Simulation summary

1. Sr2MgGa7 (P-4m2): mBEEF density of states within about 0.4 eV of the Fermi energy 0.254 states/eV per atom
2. Re2S2TeSe (Imm2), 1 + 1 superlattice: rSCAN (remark: doubtful: it includes the strain energy of another functional's geometry) formation energy -0.49 eV/atom
3. Ta2Mo2CoIrRh2 (Pmmm), (2+2) SL: DFT-HSE06 computed band-gap energy 0.00 eV
4. YbPdPtPb (P4/mmm), 1 + 1 superlattice: MACE-MPA-0 (machine-learned potential) formation energy -0.54 eV/atom
5. Y3PAs2 (I4/mmm): DFT-HSE06 computed band-gap energy 0.00 eV
6. Mg2Cd4AlGa (C2/m), 2 + 2 superlattice: DFT-PBEsol volume per atom 20.1 Å³ per atom
7. rock-salt ZnO (Fm-3m): rigid-ion Morse (force field) volume per atom 9.1 Å³ per atom [observed: ZnO (P63mc): volume 11.90 Å³/atom (298 K, diffraction)]
8. HfZrCuAgSn4 (Pmm2), (1+1) SL: PET-OMat-S (machine-learned potential) elastic-constant Debye temperature T_D 255.6 K
9. Zr2Si (I4/mcm): MN15-L density of states within about 0.4 eV of the Fermi energy 0.561 states/eV per atom
10. Ga2AlInSe2S2 (P3m1), 2 + 2 superlattice: r²SCAN+D3(BJ) volume per atom 24.3 Å³ per atom
11. CaIrPtSiGe (Pmm2), (1+1) SL: r²SCAN+SOC density of states within about 0.4 eV of the Fermi energy 0.347 states/eV per atom
12. Zr2NbVC2N2 (P2/m), (2+2) SL: DFT-PBEsol formation energy -1.06 eV/atom
13. WPt2Co (Cmcm): SevenNet-l3i5 (machine-learned potential) bulk modulus K 248 GPa
14. W2B (Pbcn): DFT-PBEsol volume per atom 12.9 Å³ per atom [observed: W2B (I4/mcm): volume 12.26 Å³/atom (diffraction)]
15. Nb5V5Cr2 (Pmma), 2 + 2 superlattice: MACE-MPA-0 (machine-learned potential) bulk modulus K 189 GPa
16. Ta3Fe (Cmcm): DFT-HSE06 formation energy 0.28 eV/atom
17. CeS2 (Fm-3m): DFT-r2SCAN a-axis length 6.552 Å, ρ_calc 4.824 g/cc, average nearest-neighbor distance ⟨d_NN⟩ 2.837 Å, mean nearest-neighbour (NN) distance of cerium for a coordination number of 8 2.837 Å [observed: CeS2 (cubic): density 5.07 g/cm³]
18. FeNi2W (P4/mmm): DFT (LDA) density of states within about 0.4 eV of the Fermi energy 0.752 states/eV per atom
19. ordered CrCoSi0.5Ge0.5 (P-6m2), (3+3) SL: DFT-PBEsol net spin moment 0.69 μ_B/atom
20. Zn2C (Fm-3m): DFT-HSE06 computed band-gap energy 0.74 eV
21. Fe4RbKSe4 (P4/mmm), 1 + 1 superlattice: DFT-PBEsol formation energy -0.48 eV/atom
22. ordered Ni3Si0.5Ge0.5 (R-3m), (2+2) SL: SCAN+rVV10 (remark: doubtful: it includes the strain energy of another functional's geometry) formation energy -0.39 eV/atom
23. Ag4PtAu (P-3m1), (2+2) SL: DFT-r2SCAN density of states within about 0.4 eV of the Fermi energy 0.299 states/eV per atom
24. LuSe2 (P4/nmm): DFT-PBEsol volume per atom 21.2 Å³ per atom
25. TiSeHBr (R3m): DFT (LDA) computed band-gap energy 1.02 eV
26. ordered In0.5Ga0.25Al0.25Sb0.5As0.5 (Cm), (2+2) SL: LAK orientationally averaged effective hole mass (harmonic average) 0.124 m_0
27. AlVO4 (Fd-3m): BLYP electron effective mass 2.68 m_0
28. Ti2SiGe (Pmc21), 1 + 1 superlattice: DFT-r2SCAN formation energy -0.71 eV/atom
29. NbMo2Co3 (P-6m2): MACE-MPA-0 (machine-learned potential) G_Hill 39.19 GPa, E_Hill 110.6 GPa, elastic stiffness c11 274.4 GPa, elastic stiffness c12 218.1 GPa, elastic stiffness c13 133.1 GPa, elastic stiffness c33 359.3 GPa
30. tausonite (SrTiO3): DFT-PBEsol threshold energy for strong absorption (10 per micrometer) 2.670 eV, real part of the complex refractive index at 589 nm 2.751, 589 nm extinction coefficient 0.011, real part of the complex refractive index at 193 nm 1.931 [observed: refractive index 2.2907 (at 1400 nm)]
31. MnFe2 (Fmmm): SCAN density of states within about 0.4 eV of the Fermi energy 0.601 states/eV per atom, spin polarisation near the Fermi level 11.48 %, maximum spin magnetic moment on a single atom 2.402 μ_B
32. CoIr2Si2 (P-3m1): MACE-MPA-0 (machine-learned potential) formation energy -0.53 eV/atom